First-principles data

Task: estimate the an estimate of Ce³⁺'s light (PBEsol ΔSCF and a learned potential's force constants, scaled to measurement) result for orthorhombic Na3LaH2O2 (Pmma, no. 51).
Answer: estimated E_em (Ce³⁺, 5d→4f) 1.97 eV

Task: estimate the an estimate of Ce³⁺'s light (r²SCAN+U ΔSCF and a learned potential's force constants, scaled to measurement) result for monoclinic GdInBr6 (C2, no. 5).
Answer: estimated E_em (Ce³⁺, 5d→4f) 2.66 eV